Simulation summary

Q: What does B3LYP give for anatase-type ZrO2 (I41/amd)?
A: The calculated E_g^dir is 6.118 eV.
Experiment gives ZrO2 (monoclinic, P21/c) a smallest direct gap of 5.3 eV (electron energy loss spectroscopy).

Task: estimate the Stillinger-Weber (force field) result for Zn5S4Se (R3m) (+0.5% [1-100] uniaxial strain).
Answer: cell volume per atom 20.5 Å^3/atom

Q: What does DFT-PBEsol give for Hf3TiO8 (Immm) (+1.5% biaxial strain in the (001) plane)?
A: The longest center-to-vertex distance in the Ti coordination polyhedron is 2.053 Å and the strain component in the direction normal to (001) is -0.520 %.

Q: What does DFT-r2SCAN give for Tl2NiFeF7 (Imma)?
A: The net magnetization is 0.27 Bohr magnetons per atom.

Q: What does MACE-MPA-0 (machine-learned potential) give for Pb4Sn2Bi2O13 (Imm2)?
A: The ΔE_f is -1.37 eV atom⁻¹.

Task: estimate the EAM (force field) result for TiMoCoNi (F-43m).
Answer: bulk modulus B_0 141 GPa

Q: What does DFT-PBEsol give for NaLaTi2O6 (I-42m)?
A: The lattice parameter a is 5.405 Å, the unit-cell edge length c is 7.797 Å, the ρ is 5.156 g/cm3, the average distance from each atom to its closest neighbor is 2.055 Å, the shortest O nearest-neighbour distance is 1.947 Å and the longest center-to-vertex distance in the O coordination polyhedron is 1.949 Å.

Q: What does optB88-vdW give for Mg5Zn2O7 (R-3m)?
A: The calculated E_g^dir is 3.404 eV.

Q: What does optB86b-vdW give for TiCo (Pm-3m)?
A: The electronic density of states near the Fermi level (within about 0.2 eV) is 1.205 states/eV per atom, the avg. Fermi velocity v_F is 3.133 10⁵ m/s, the spin polarization near E_F is 8.85 % and the largest on-site spin moment is 0.714 μB.

Task: estimate the BLYP result for CoPtPd2Si4 (Pm).
Answer: ΔE_f -0.38 eV atom⁻¹

Task: estimate the DFT (LDA) result for WTaS3Te (P3m1).
Answer: ΔE_f -0.82 eV atom⁻¹

Q: What does PET-OMat-S (machine-learned potential) give for HfNb (P2_1/m)?
A: The cell volume per atom is 20.2 Å^3/atom.

Task: estimate the MACE-MPA-0 (machine-learned potential) result for hcp Cd.
Answer: cell volume per atom 23.0 Å^3/atom
In the lab, it shows a volume of 21.59 Å³/atom (diffraction).

Q: What does DFT-PBEsol give for CaBGeO (P4/nmm) (remark: doubtful)?
A: The electronic density of states near the Fermi level (within about 0.2 eV) is 0.179 states/eV per atom.

Task: estimate the DFT-PBE result for Li2TaNbO6 (R3) (+1.2% biaxial strain parallel to (0001)).
Answer: strain energy 2.030 meV per atom and average in-plane stress (tensile positive) 2.566 GPa

Q: What does revTPSS give for ZrPdSe4 (P2/m) (remark: doubtful: it includes the strain energy of another functional's geometry)?
A: The ΔE_f is -0.74 eV atom⁻¹.